{"formula": "Ho4 Rh1 Tl1", "sg": "F-43m, no. 216", "xc": "DFT (r2SCAN)", "atomic volume [Å³/atom]": 25.8}
{"formula": "S4 Sc5 Si1", "sg": "I4/m, no. 87", "xc": "DFT (r2SCAN)", "atomic volume [Å³/atom]": 18.3}
{"formula": "BaPd2Bi", "sg": "Pnma", "xc": "DFT (r2SCAN)", "atomic volume [Å³/atom]": 25.9}
{"formula": "TiV6Mo3", "sg": "P21/m", "xc": "DFT (r2SCAN)", "atomic volume [Å³/atom]": 14.3}
{"formula": "Ba9Nb2O(CN2)N8", "sg": "P-1", "xc": "r2SCAN+rVV10", "atomic volume [Å³/atom]": 20.2, "observed": "volume = 20.44 Å³/atom (diffraction)"}
{"formula": "Al1 Co6 Fe5", "sg": "Immm, no. 71", "xc": "DFT (r2SCAN)", "atomic volume [Å³/atom]": 11.4}
{"formula": "N1 Ni2 Zr4", "sg": "Fd-3m, no. 227", "xc": "DFT (r2SCAN)", "atomic volume [Å³/atom]": 16.1}
{"formula": "Co1 Hf2 In1", "sg": "C2/m, no. 12", "xc": "DFT (r2SCAN)", "atomic volume [Å³/atom]": 19.2}